Computed values

| Compound | Space group | Case | Functional | Remark | Atomic volume [Å^3/atom] | experiment |
|---|---|---|---|---|---|---|
| tetragonal Bi3S3O2 | I4/mmm, tetragonal | - | MACE-MPA-0+D3(BJ) (machine-learned potential) | - | 20 | volume = 20.31 Å³/atom (diffraction) |
| β-brass (CuZn) | Pm-3m | - | r²SCAN | - | 12 | volume = 12.77 Å³/atom (diffraction) |
| tetragonal Ga5RhSc | P4/mmm, tetragonal | - | HSE06 | - | 17 | - |
| Li2ZnGeS2Se2 | C2 | - | PBEsol | - | 21 | - |
| orthorhombic AlCoRu | Cmcm, orthorhombic | (001) in-plane biaxial strain of +0.8% | PBEsol | - | 13 | - |
| hexagonal GaAgY | P63/mmc, hexagonal | - | r²SCAN | - | 21 | - |
| hexagonal TiTaWC3 | P-6, hexagonal | - | rev-vdW-DF2 | - | 11 | - |
| rhombohedral Ga2InB2As5 | R3m, rhombohedral | - | r²SCAN | - | 20 | - |
| monoclinic HgCu2GeSTe2Se | Cm, monoclinic | - | PBEsol | - | 24 | - |
| rhombohedral In2MgSiO6 | R-3, rhombohedral | - | r²SCAN | - | 10 | - |
| hexagonal ruthenium monoboride (RuB) | P-6m2, hexagonal | (11-20) in-plane biaxial strain of +2.4% | rev-vdW-DF2 | - | 11 | - |
| rhombohedral Al4In3P7 | R3m, rhombohedral | - | GFN1-xTB (tight binding) | - | 23 | - |
| orthorhombic molybdenum diphosphide (MoP2) | Cmc21, orthorhombic | (100) in-plane biaxial strain of +1% | LDA | - | 14 | - |
| tetragonal PbSr3Se4 | P4/mmm, tetragonal | - | r2SCAN+rVV10 | - | 30 | - |
| tetragonal CuAu3 | I4/mmm, tetragonal | (100) in-plane biaxial strain of -2.4% | PBEsol | - | 16 | unstrained CuAu3 (Pm-3m): volume = 15.76 Å³/atom (diffraction) |
| cassiterite (tin(IV) oxide) | - | (100) in-plane biaxial strain of -2.4% | r2SCAN-L | - | 12 | unstrained SnO2 (P42/mnm): volume = 11.92 Å³/atom (diffraction) |
| cubic PbRu | Pm-3m, cubic | - | r²SCAN | - | 18 | - |
| InAl5As3Bi3 | P3m1 | - | HSE06 | - | 28 | - |
| GaAl2BAs4 | P3m1 | - | rev-vdW-DF2 | - | 21 | - |
| hexagonal titanium disulphide (TiS2) | P63mc, hexagonal | - | r2SCAN+D3(BJ)-ATM | - | 20 | TiS2 (C2/m): volume = 39.12 Å³/atom (diffraction) |
| monoclinic Ga3InN3As | Cm, monoclinic | - | PBEsol | - | 15 | - |
| SnGeTiO6 | P312 | - | PBEsol | - | 11 | - |
| Hf2RhAu3 | P4mm | +1% uniaxial strain along [110] | PBEsol | - | 18 | - |
| monoclinic W2NbS4Te2 | Cm, monoclinic | - | LDA | - | 20 | - |
| cubic InCo3C | Pm-3m, cubic | - | HSE06 | doubtful: the cells may be in different spin or electronic states, so their differences needn't come from the stated change | 11 | - |
| rhombohedral Y2CS | R3m, rhombohedral | (11-20) in-plane biaxial strain of -0.75% | MS1 | - | 19 | - |
| cubic LiCa | Pm-3m, cubic | - | HSE12s+SOC | - | 33 | - |
| cubic SnIrZrLi | F-43m, cubic | - | PBEsol | - | 16 | - |
| orthorhombic Ga2Ag3Ca | Cmmm, orthorhombic | (001) in-plane biaxial strain of +2% | r²SCAN | - | 20 | - |
| hexagonal SnPtMg2 | P63/mmc, hexagonal | - | PBEsol | - | 19 | - |
| Cd3PBrI2 | Pm | +0.75% uniaxial strain along [010] | PBEsol | - | 34 | - |
| orthorhombic Li2RbCsCl4 | Amm2, orthorhombic | - | MS1 | - | 29 | - |